First-principles data

With DFT (r2SCAN), we obtain for RbNa₂O₂H (space group I4mm) a static dielectric constant of 9.8.

Calculations on IrRbSi (space group P4/nmm) with vdW-DF3-opt2 yield a volume of 28.6 Å³ per atom.

With r2SCAN, from the Fermi surface, we obtain for CrYB₄ (space group Cmmm) a mean plasma frequency of 0.63 eV.

With DFT (r2SCAN), we obtain for PdMgCa (space group P6̄2m) a volume of 22.3 Å³ per atom.

With DFT (PBEsol), we obtain for HgZrAs₂O₈ (space group C2/m) a mean width of the phonons, as a share of their frequency, in PBEsol at 300 K of 4.0 %, a lattice thermal conductivity in its worst direction at 300 K by the Boltzmann equation in PBEsol of 1.09 W/(m K), a ratio of the best direction's lattice thermal conductivity to the worst's at 300 K by the Boltzmann equation in PBEsol of 2.74, a lattice thermal conductivity in its best direction at 300 K by the Boltzmann equation in PBEsol of 2.97 W/(m K), a free path beyond which half of the heat is carried at 300 K by the Boltzmann equation in PBEsol of 5.6 nm and a mean lattice thermal conductivity with one isotope of each element at 300 K by the Boltzmann equation in PBEsol of 2.04 W/(m K).

With r2SCAN+rVV10, we obtain for NbO₃CN (space group C2) (remark: without LO-TO splitting) a highest zone-center phonon of 2278 cm⁻¹.

With HSE06, of the electrons alone, at long wavelengths, we obtain for calcium titanium oxide (space group R3̄) a refractive index of 2.012 and a birefringence of 0.194. As measured, CaTiO3 (perovskite, Pnma) has a refractive index of 2.38 (at 589 nm, single value). As measured, CaTiO3 (perovskite, orthorhombic, Pnma) has a size of the birefringence of 0.002 (single crystal, at 589 nm).

Calculations on Ca3Y5As4 (space group P-3m1) (no spin) with DFT (r2SCAN) yield a formation energy of -1.16 eV per atom.

Calculations on AuScGe (space group P6₃mc) with DFT (PBEsol) yield a phonon-limited resistivity at 300 K along the best direction of 41.34 μΩ cm, a ratio of the highest to the lowest resistivity by direction of 2.87 and a resistivity at 300 K of a square wire 8 nm wide of 179.0 μΩ cm.

With DFT (r2SCAN), we obtain for Al₁₂Sr₈O₂₁Te₂ (space group P1) a formation energy of -3.00 eV per atom.

With the Bethe-Salpeter equation (on r2SCAN's bands), we obtain for NbBaO₂N (space group P4mm) a binding energy of the lowest singlet exciton by the Bethe-Salpeter equation of 0.219 eV and a height of the lowest singlet exciton above the lowest triplet of 17.5 meV.

With r2SCAN+rVV10, for the best-conducting or the mean polarisation, we obtain for ReZr (space group Pm3̄m) an energy of the lowest plasmon for the best-conducting or the mean polarisation of 13.27 eV.

Calculations on Bi2I5Cl (space group Cm) with r2SCAN with spin-orbit coupling yield a spin splitting at the valence edge in r2SCAN of 23 meV, a Rashba coefficient of the valence edge in r2SCAN of 0.21 eV Å, a share of the valence edge's spins on one axis in r2SCAN of 56 %, an overall share of the valence edge's spins on one axis in r2SCAN of 56 % and a spin splitting at the conduction edge in r2SCAN of 1 meV.

With r2SCAN+rVV10, we obtain for NaAsTe₂ (space group R3̄m) a formation energy of -0.41 eV per atom.

Calculations on Ti₂CN (space group R3̄m) (element: Ti) with PBEsol, harmonic yield a lowest optical phonon at Γ (negative if imaginary) by PBEsol of 234 cm⁻¹, a highest phonon at Γ without the LO shift by PBEsol of 712 cm⁻¹, a lowest phonon among the waves that double the cell (negative if imaginary) by PBEsol of 162 cm⁻¹, a most imaginary phonon (negative, or 0 if there is none) by PBEsol of 0 cm⁻¹, a top of the phonon spectrum by PBEsol of 712 cm⁻¹ and a mean phonon frequency by PBEsol of 428 cm⁻¹.

With hybrid DFT (HSE06), we obtain for lead metaantimonate (space group P3̄1m) a computed band gap of 3.34 eV. In experiments on it, the band gap is 3.54 eV (powder, UV-vis diffuse reflectance).